At the PBEsol on HSE06 bands with spin–orbit coupling level, TiSiC₂ in P4̄m2, no. 115 shows a directionally averaged electron mobility at room temperature of 235.9 cm² V⁻¹ s⁻¹, a basal-plane component of the electron mobility tensor at room temperature of 290.0 cm² V⁻¹ s⁻¹, an electron mobility μe in the c direction at room temperature of 127.8 cm² V⁻¹ s⁻¹, a mean electron mobility in the plane of strain at room temperature of 208.9 cm² V⁻¹ s⁻¹, an electron mobility μ⊥ (perpendicular to the strained plane, T = 300 K) of 290.0 cm² V⁻¹ s⁻¹ and an orientation-averaged mobility of holes at room temperature of 241.4 cm² V⁻¹ s⁻¹.
At the PBEsol on HSE06 bands with spin–orbit coupling level, 3C-SiC in F-43m (+1% uniaxial strain along [001]) shows a directionally averaged electron mobility at room temperature of 2238 cm² V⁻¹ s⁻¹, an electron mobility along the stress direction at room temperature of 2917 cm² V⁻¹ s⁻¹, a μn (⊥ stress, avg., 300 K) of 1899 cm² V⁻¹ s⁻¹, an orientation-averaged mobility of holes at room temperature of 223.2 cm² V⁻¹ s⁻¹, a hole mobility parallel to the applied stress at room temperature of 201.4 cm² V⁻¹ s⁻¹ and an average hole mobility perpendicular to the stress at room temperature of 234.2 cm² V⁻¹ s⁻¹. When SiC (3C, F-43m) is measured, the hole mobility is 100 cm²/(V s) (298 K, low doping). When unstrained SiC (F-43m) is measured, the electron mobility is 800 cm²/(V s) (295 K, Hall mobility).
According to PBEsol on HSE06 bands with spin–orbit coupling, AlBN₂ in P4̄m2, no. 115 (+2% isotropic strain within the (110) plane) has a directionally averaged electron mobility at room temperature of 458.6 cm² V⁻¹ s⁻¹, a mean electron mobility in the plane of strain at room temperature of 602.2 cm² V⁻¹ s⁻¹, an electron mobility μ⊥ (perpendicular to the strained plane, T = 300 K) of 171.4 cm² V⁻¹ s⁻¹, an orientation-averaged mobility of holes at room temperature of 132.1 cm² V⁻¹ s⁻¹, an in-plane averaged hole mobility μh (strained plane, T = 300 K) of 104.1 cm² V⁻¹ s⁻¹ and a hole mobility μh normal to the plane of strain at room temperature of 188.3 cm² V⁻¹ s⁻¹.
According to PBEsol on HSE06 bands with spin–orbit coupling, KInS₂ in R3̄m, no. 166 has a directionally averaged electron mobility at room temperature of 150.3 cm² V⁻¹ s⁻¹, a basal-plane component of the electron mobility tensor at room temperature of 162.8 cm² V⁻¹ s⁻¹ and an electron mobility μe in the c direction at room temperature of 125.4 cm² V⁻¹ s⁻¹.
According to PBEsol on HSE06 bands with spin–orbit coupling, zinc-blende ZnO (under uniaxial strain of +1.2% in the [110] direction) has a directionally averaged electron mobility at room temperature of 313.8 cm² V⁻¹ s⁻¹, an electron mobility along the stress direction at room temperature of 321.5 cm² V⁻¹ s⁻¹ and a μn (⊥ stress, avg., 300 K) of 309.9 cm² V⁻¹ s⁻¹. When unstrained ZnO (adamantine, P63mc) is measured, the electron mobility is 200 cm²/(V s) (300 K, Hall mobility).
At the PBEsol on HSE06 bands with spin–orbit coupling level, ZnTe in F-43m (+1% uniaxial strain along [111]) shows a directionally averaged electron mobility at room temperature of 1410 cm² V⁻¹ s⁻¹, an electron mobility along the stress direction at room temperature of 1441 cm² V⁻¹ s⁻¹, a μn (⊥ stress, avg., 300 K) of 1394 cm² V⁻¹ s⁻¹, an orientation-averaged mobility of holes at room temperature of 193.3 cm² V⁻¹ s⁻¹, a hole mobility parallel to the applied stress at room temperature of 112.9 cm² V⁻¹ s⁻¹ and an average hole mobility perpendicular to the stress at room temperature of 233.6 cm² V⁻¹ s⁻¹. When unstrained ZnTe (zinc blende, F-43m) is measured, the hole mobility is 100 cm²/(V s) (approximate). When unstrained ZnTe (zincblende, F-43m) is measured, the electron mobility is 340 cm²/(V s) (300 K).
At the PBEsol on HSE06 bands with spin–orbit coupling level, B₂PSb in R3m, no. 160 (+1% isotropic strain within the (0001) plane) shows a directionally averaged electron mobility at room temperature of 491.7 cm² V⁻¹ s⁻¹, a mean electron mobility in the plane of strain at room temperature of 510.1 cm² V⁻¹ s⁻¹ and an electron mobility μ⊥ (perpendicular to the strained plane, T = 300 K) of 455.1 cm² V⁻¹ s⁻¹.
At the PBEsol on HSE06 bands with spin–orbit coupling level, Ge-I (P = 0.5 GPa) shows a directionally averaged electron mobility at room temperature of 3223 cm² V⁻¹ s⁻¹ and an orientation-averaged mobility of holes at room temperature of 1863 cm² V⁻¹ s⁻¹. When Ge (Fd-3m) at ambient pressure is measured, the hole mobility is 1900 cm²/(V s) (bulk). When Ge (diamond cubic, Fd-3m) at ambient pressure is measured, the electron mobility is 0.39 m²/(V s), or 3900 cm²/(V s) (298 K).
According to PBEsol on HSE06 bands with spin–orbit coupling, InAl₂BN₄ in P4̄2m, no. 111 (under uniaxial strain of -1% in the [001] direction) has a directionally averaged electron mobility at room temperature of 732.2 cm² V⁻¹ s⁻¹, an electron mobility along the stress direction at room temperature of 528.3 cm² V⁻¹ s⁻¹, a μn (⊥ stress, avg., 300 K) of 834.1 cm² V⁻¹ s⁻¹, an orientation-averaged mobility of holes at room temperature of 203.1 cm² V⁻¹ s⁻¹, a hole mobility parallel to the applied stress at room temperature of 357.7 cm² V⁻¹ s⁻¹ and an average hole mobility perpendicular to the stress at room temperature of 125.8 cm² V⁻¹ s⁻¹.
At the PBEsol on HSE06 bands with spin–orbit coupling level, wurtzite GaN in P6₃mc, no. 186 shows a directionally averaged electron mobility at room temperature of 1613 cm² V⁻¹ s⁻¹, a basal-plane component of the electron mobility tensor at room temperature of 1673 cm² V⁻¹ s⁻¹, an electron mobility μe in the c direction at room temperature of 1494 cm² V⁻¹ s⁻¹, a mean electron mobility in the plane of strain at room temperature of 1673 cm² V⁻¹ s⁻¹, an electron mobility μ⊥ (perpendicular to the strained plane, T = 300 K) of 1494 cm² V⁻¹ s⁻¹ and an orientation-averaged mobility of holes at room temperature of 59.94 cm² V⁻¹ s⁻¹. When it is measured, the electron mobility is 900 cm²/(V s) (bulk material), the electron mobility is 1300 cm²/(V s) (wurtzite, 298 K), the electron mobility is 1200 cm²/(V s) (wurtzite, bulk) and the hole mobility is 10 cm²/(V s) (hexagonal, 300 K).
At the PBEsol on HSE06 bands with spin–orbit coupling level, wurtzite InN (P = 5 GPa) shows a directionally averaged electron mobility at room temperature of 3690 cm² V⁻¹ s⁻¹, a basal-plane component of the electron mobility tensor at room temperature of 3988 cm² V⁻¹ s⁻¹, an electron mobility μe in the c direction at room temperature of 3094 cm² V⁻¹ s⁻¹, an orientation-averaged mobility of holes at room temperature of 51.99 cm² V⁻¹ s⁻¹, a basal-plane hole mobility at room temperature of 58.73 cm² V⁻¹ s⁻¹ and a hole mobility μh along [001] at room temperature of 38.52 cm² V⁻¹ s⁻¹. As measured, InN (wurtzite, P63mc) has an electron mobility of 3200 cm²/(V s) (298 K, low doping). As measured, InN (wurtzite, P63mc) at ambient pressure has a hole mobility of 30 cm²/(V s) (300 K).
According to PBEsol on HSE06 bands with spin–orbit coupling, 1T-SnS₂ (+1% isotropic strain within the (0001) plane) has a directionally averaged electron mobility at room temperature of 73.46 cm² V⁻¹ s⁻¹, a mean electron mobility in the plane of strain at room temperature of 76.85 cm² V⁻¹ s⁻¹, an electron mobility μ⊥ (perpendicular to the strained plane, T = 300 K) of 66.69 cm² V⁻¹ s⁻¹, an orientation-averaged mobility of holes at room temperature of 20.64 cm² V⁻¹ s⁻¹, an in-plane averaged hole mobility μh (strained plane, T = 300 K) of 6.242 cm² V⁻¹ s⁻¹ and a hole mobility μh normal to the plane of strain at room temperature of 49.45 cm² V⁻¹ s⁻¹. As measured, SnS2 (P-3m1) has an electron mobility of 18 cm²/(V s) (Hall mobility, n-type).
At the PBEsol on HSE06 bands with spin–orbit coupling level, zinc-blende CdSe in F4̄3m, no. 216 shows a directionally averaged electron mobility at room temperature of 754.6 cm² V⁻¹ s⁻¹, a mean electron mobility in the plane of strain at room temperature of 754.6 cm² V⁻¹ s⁻¹, an electron mobility μ⊥ (perpendicular to the strained plane, T = 300 K) of 754.6 cm² V⁻¹ s⁻¹, an orientation-averaged mobility of holes at room temperature of 49.93 cm² V⁻¹ s⁻¹, an in-plane averaged hole mobility μh (strained plane, T = 300 K) of 49.93 cm² V⁻¹ s⁻¹ and a hole mobility μh normal to the plane of strain at room temperature of 49.93 cm² V⁻¹ s⁻¹. When CdSe (F-43m) is measured, the electron mobility is 500 cm²/(V s) (β, single crystal, 300 K, largest measured, nearly pure) and the hole mobility is 10 cm²/(V s) (zincblende, intrinsic).
According to PBEsol on HSE06 bands with spin–orbit coupling, ordered Ga₀.₅Al₀.₅P in P3m1, no. 156 (under uniaxial strain of +1% in the [0001] direction) has a directionally averaged electron mobility at room temperature of 408.6 cm² V⁻¹ s⁻¹, an electron mobility along the stress direction at room temperature of 456.1 cm² V⁻¹ s⁻¹, a μn (⊥ stress, avg., 300 K) of 384.9 cm² V⁻¹ s⁻¹, an orientation-averaged mobility of holes at room temperature of 169.6 cm² V⁻¹ s⁻¹, a hole mobility parallel to the applied stress at room temperature of 112.7 cm² V⁻¹ s⁻¹ and an average hole mobility perpendicular to the stress at room temperature of 198.1 cm² V⁻¹ s⁻¹.
At the PBEsol on HSE06 bands with spin–orbit coupling level, B2NP in P3m1 (remark: doubtful) shows a directionally averaged electron mobility at room temperature of 472.3 cm² V⁻¹ s⁻¹, a basal-plane component of the electron mobility tensor at room temperature of 356.9 cm² V⁻¹ s⁻¹, an electron mobility μe in the c direction at room temperature of 703.2 cm² V⁻¹ s⁻¹, an orientation-averaged mobility of holes at room temperature of 454.2 cm² V⁻¹ s⁻¹, a basal-plane hole mobility at room temperature of 533.0 cm² V⁻¹ s⁻¹ and a hole mobility μh along [001] at room temperature of 296.6 cm² V⁻¹ s⁻¹.
At the PBEsol on HSE06 bands with spin–orbit coupling level, antifluorite Rb₂S in Fm3̄m, no. 225 (P = 4 GPa) shows a directionally averaged electron mobility at room temperature of 80.10 cm² V⁻¹ s⁻¹.
At the PBEsol on HSE06 bands with spin–orbit coupling level, GaAlO₃ in R3m, no. 160 (-1% isotropic strain within the (0001) plane) shows a directionally averaged electron mobility at room temperature of 95.70 cm² V⁻¹ s⁻¹, a mean electron mobility in the plane of strain at room temperature of 107.3 cm² V⁻¹ s⁻¹ and an electron mobility μ⊥ (perpendicular to the strained plane, T = 300 K) of 72.54 cm² V⁻¹ s⁻¹.
At the PBEsol on HSE06 bands with spin–orbit coupling level, ordered Ga₀.₅Al₀.₅N in P4/mmm, no. 123 (under uniaxial strain of -1.5% in the [110] direction) shows a directionally averaged electron mobility at room temperature of 938.4 cm² V⁻¹ s⁻¹, an electron mobility along the stress direction at room temperature of 875.2 cm² V⁻¹ s⁻¹, a μn (⊥ stress, avg., 300 K) of 970.0 cm² V⁻¹ s⁻¹, an orientation-averaged mobility of holes at room temperature of 67.59 cm² V⁻¹ s⁻¹, a hole mobility parallel to the applied stress at room temperature of 106.0 cm² V⁻¹ s⁻¹ and an average hole mobility perpendicular to the stress at room temperature of 48.37 cm² V⁻¹ s⁻¹. Measurements on Ga0.5Al0.5N (alloy, P63mc) find an electron mobility of 33.6 cm²/(V s) (film, doped, 1.4e+18 carriers per cm³, 295 K, Hall mobility, van der Pauw Hall effect). Measurements on Ga0.5Al0.5N (alloy, wurtzite, P63mc) find a hole mobility of 2.7 cm²/(V s) (film, 2.2e+17 carriers per cm³, p-type, Mg-doped, on AlN/sapphire template).
At the PBEsol on HSE06 bands with spin–orbit coupling level, BeTe in F-43m (+0.8% biaxial strain in the (001) plane) shows a directionally averaged electron mobility at room temperature of 506.4 cm² V⁻¹ s⁻¹, a mean electron mobility in the plane of strain at room temperature of 681.9 cm² V⁻¹ s⁻¹, an electron mobility μ⊥ (perpendicular to the strained plane, T = 300 K) of 155.3 cm² V⁻¹ s⁻¹, an orientation-averaged mobility of holes at room temperature of 673.6 cm² V⁻¹ s⁻¹, an in-plane averaged hole mobility μh (strained plane, T = 300 K) of 652.0 cm² V⁻¹ s⁻¹ and a hole mobility μh normal to the plane of strain at room temperature of 716.7 cm² V⁻¹ s⁻¹. When unstrained BeTe (zincblende, F-43m) is measured, the hole mobility is 20 cm²/(V s) (298 K).
According to PBEsol on HSE06 bands with spin–orbit coupling, Mg₂Si in Fm3̄m, no. 225 (under uniaxial strain of +1.6% in the [111] direction) has a directionally averaged electron mobility at room temperature of 455.8 cm² V⁻¹ s⁻¹, an electron mobility along the stress direction at room temperature of 618.8 cm² V⁻¹ s⁻¹, a μn (⊥ stress, avg., 300 K) of 374.2 cm² V⁻¹ s⁻¹, an orientation-averaged mobility of holes at room temperature of 180.2 cm² V⁻¹ s⁻¹, a hole mobility parallel to the applied stress at room temperature of 69.83 cm² V⁻¹ s⁻¹ and an average hole mobility perpendicular to the stress at room temperature of 235.5 cm² V⁻¹ s⁻¹. In the lab, unstrained Mg2Si (Fm-3m) shows an electron mobility of 405 cm²/(V s) (300 K, Hall mobility). In the lab, unstrained Mg2Si (antifluorite, Fm-3m) shows a hole mobility of 70 cm²/(V s) (298 K).
According to PBEsol on HSE06 bands with spin–orbit coupling, In₂AlN₃ in P3̄m1, no. 164 has a directionally averaged electron mobility at room temperature of 1335 cm² V⁻¹ s⁻¹, a basal-plane component of the electron mobility tensor at room temperature of 1289 cm² V⁻¹ s⁻¹, an electron mobility μe in the c direction at room temperature of 1426 cm² V⁻¹ s⁻¹, an orientation-averaged mobility of holes at room temperature of 71.45 cm² V⁻¹ s⁻¹, a basal-plane hole mobility at room temperature of 52.61 cm² V⁻¹ s⁻¹ and a hole mobility μh along [001] at room temperature of 109.2 cm² V⁻¹ s⁻¹.
According to PBEsol on HSE06 bands with spin–orbit coupling, cubic CdS in F4̄3m, no. 216 has a directionally averaged electron mobility at room temperature of 384.0 cm² V⁻¹ s⁻¹ and an orientation-averaged mobility of holes at room temperature of 29.59 cm² V⁻¹ s⁻¹. Experiment gives it an electron mobility of 20 cm²/(V s) (sphalerite). Experiment gives CdS (hexagonal, P63mc) a hole mobility of 50 cm²/(V s) (300 K, highest reported).
At the PBEsol on HSE06 bands with spin–orbit coupling level, B₃N₂As in I4̄m2, no. 119 (-1.6% isotropic strain within the (001) plane) shows a directionally averaged electron mobility at room temperature of 518.9 cm² V⁻¹ s⁻¹, a mean electron mobility in the plane of strain at room temperature of 458.6 cm² V⁻¹ s⁻¹, an electron mobility μ⊥ (perpendicular to the strained plane, T = 300 K) of 639.2 cm² V⁻¹ s⁻¹, an orientation-averaged mobility of holes at room temperature of 99.61 cm² V⁻¹ s⁻¹, an in-plane averaged hole mobility μh (strained plane, T = 300 K) of 147.5 cm² V⁻¹ s⁻¹ and a hole mobility μh normal to the plane of strain at room temperature of 3.736 cm² V⁻¹ s⁻¹.
According to PBEsol on HSE06 bands with spin–orbit coupling, InAlN2 in R-3m (+1% biaxial strain in the (0001) plane) has a directionally averaged electron mobility at room temperature of 1173 cm² V⁻¹ s⁻¹, a mean electron mobility in the plane of strain at room temperature of 1135 cm² V⁻¹ s⁻¹, an electron mobility μ⊥ (perpendicular to the strained plane, T = 300 K) of 1247 cm² V⁻¹ s⁻¹, an orientation-averaged mobility of holes at room temperature of 71.72 cm² V⁻¹ s⁻¹, an in-plane averaged hole mobility μh (strained plane, T = 300 K) of 51.04 cm² V⁻¹ s⁻¹ and a hole mobility μh normal to the plane of strain at room temperature of 113.1 cm² V⁻¹ s⁻¹.
According to PBEsol on HSE06 bands with spin–orbit coupling, w-BN (shear strain of +4.5% between the [11̄00] and [0001] directions) has a directionally averaged electron mobility at room temperature of 2489 cm² V⁻¹ s⁻¹ and an orientation-averaged mobility of holes at room temperature of 818.0 cm² V⁻¹ s⁻¹. Experiment gives BN (cubic, F-43m) a hole mobility of 500 cm²/(V s) (300 K, p-type, acceptor concentration 5e18 cm-3). Experiment gives BN (zincblende, F-43m) an electron mobility of 200 cm²/(V s) (n-type, highest achieved, donor density 6e16 cm-3).
According to PBEsol on HSE06 bands with spin–orbit coupling, BeO in P4₂/mnm, no. 136 has a directionally averaged electron mobility at room temperature of 449.7 cm² V⁻¹ s⁻¹, a basal-plane component of the electron mobility tensor at room temperature of 420.6 cm² V⁻¹ s⁻¹ and an electron mobility μe in the c direction at room temperature of 507.8 cm² V⁻¹ s⁻¹.
According to PBEsol on HSE06 bands with spin–orbit coupling, w-AlN has a directionally averaged electron mobility at room temperature of 799.8 cm² V⁻¹ s⁻¹, a basal-plane component of the electron mobility tensor at room temperature of 921.4 cm² V⁻¹ s⁻¹, an electron mobility μe in the c direction at room temperature of 556.5 cm² V⁻¹ s⁻¹, an electron mobility along the stress direction at room temperature of 921.4 cm² V⁻¹ s⁻¹, a μn (⊥ stress, avg., 300 K) of 739.0 cm² V⁻¹ s⁻¹ and an orientation-averaged mobility of holes at room temperature of 69.03 cm² V⁻¹ s⁻¹. In the lab, it shows an electron mobility of 426 cm²/(V s) and a hole mobility of 14 cm²/(V s) (wurtzite, highest value).
At the PBEsol on HSE06 bands with spin–orbit coupling level, rock-salt CaTe in Fm3̄m, no. 225 (P = 1 GPa) shows a directionally averaged electron mobility at room temperature of 106.1 cm² V⁻¹ s⁻¹ and an orientation-averaged mobility of holes at room temperature of 89.54 cm² V⁻¹ s⁻¹.
At the PBEsol on HSE06 bands with spin–orbit coupling level, T2-MgAl₂C₂ (under uniaxial strain of +2% in the [112̄0] direction) shows a directionally averaged electron mobility at room temperature of 198.9 cm² V⁻¹ s⁻¹, an electron mobility along the stress direction at room temperature of 315.5 cm² V⁻¹ s⁻¹, a μn (⊥ stress, avg., 300 K) of 140.6 cm² V⁻¹ s⁻¹, an orientation-averaged mobility of holes at room temperature of 62.62 cm² V⁻¹ s⁻¹, a hole mobility parallel to the applied stress at room temperature of 17.34 cm² V⁻¹ s⁻¹ and an average hole mobility perpendicular to the stress at room temperature of 85.26 cm² V⁻¹ s⁻¹.
According to PBEsol on HSE06 bands with spin–orbit coupling, rock-salt BaTe in Fm3̄m, no. 225 (P = 1 GPa) has a directionally averaged electron mobility at room temperature of 62.64 cm² V⁻¹ s⁻¹ and an orientation-averaged mobility of holes at room temperature of 44.81 cm² V⁻¹ s⁻¹.
At the PBEsol on HSE06 bands with spin–orbit coupling level, GaBP₂ in R3m, no. 160 (shear strain of +1.8% between the [0001] and [11̄00] directions) shows a directionally averaged electron mobility at room temperature of 611.2 cm² V⁻¹ s⁻¹ and an orientation-averaged mobility of holes at room temperature of 523.0 cm² V⁻¹ s⁻¹.
According to PBEsol on HSE06 bands with spin–orbit coupling, zinc-blende AlP (-1.2% isotropic strain within the (001) plane) has a directionally averaged electron mobility at room temperature of 598.3 cm² V⁻¹ s⁻¹, a mean electron mobility in the plane of strain at room temperature of 518.3 cm² V⁻¹ s⁻¹, an electron mobility μ⊥ (perpendicular to the strained plane, T = 300 K) of 758.3 cm² V⁻¹ s⁻¹, an orientation-averaged mobility of holes at room temperature of 143.4 cm² V⁻¹ s⁻¹, an in-plane averaged hole mobility μh (strained plane, T = 300 K) of 150.8 cm² V⁻¹ s⁻¹ and a hole mobility μh normal to the plane of strain at room temperature of 128.5 cm² V⁻¹ s⁻¹. As measured, unstrained AlP (F-43m) has an electron mobility of 80 cm²/(V s) (295 K, Hall mobility).